PET-OMAD-S (machine-learned potential) run on NaCl-type ScAs finished: bulk modulus B_0 = 89 GPa
DFT (PBEsol) run on MoP (P-6m2) finished: bulk modulus B_0 = 238 GPa; vs experiment: bulk modulus = 213 GPa (WC-type hexagonal, powder, 300 K, high-pressure synchrotron XRD)
DFT (PBEsol) run on Ga2AlP2Sb (I-4m2) finished: bulk modulus B_0 = 72 GPa
DFT (PBEsol) run on ordered PbTe0.75S0.25 (Pm-3m) finished: bulk modulus B_0 = 48 GPa
r2SCAN meta-GGA run on TaNbN (P3m1) finished: bulk modulus B_0 = 269 GPa
DFT (PBEsol) run on Ru3Pd (Pm-3m) finished: bulk modulus B_0 = 310 GPa
DFT (PBEsol) run on YInN2 (R-3m) finished: bulk modulus B_0 = 172 GPa
DFT (PBEsol) run on zinc-blende BeS (F-43m) finished: bulk modulus B_0 = 98 GPa; vs experiment: bulk modulus = 105 GPa
DFT (PBEsol) run on ε-ZrH2 finished: bulk modulus B_0 = 141 GPa; vs experiment: bulk modulus = 119 GPa (body-centred tetragonal, powder, synchrotron X-ray diffraction in diamond anvil cell)
PET-OMAD-S (machine-learned potential) run on RbBiS2 (R-3m) finished: bulk modulus B_0 = 40 GPa
DFT (PBEsol) run on NaCl-type CaSe, under 4 GPa pressure finished: bulk modulus B_0 = 68 GPa; vs experiment: CaSe (rock-salt, Fm-3m) at ambient pressure: bulk modulus = 49 GPa
SevenNet-l3i5 (machine-learned potential) run on HfTaC2 (P-3m1) finished: bulk modulus B_0 = 266 GPa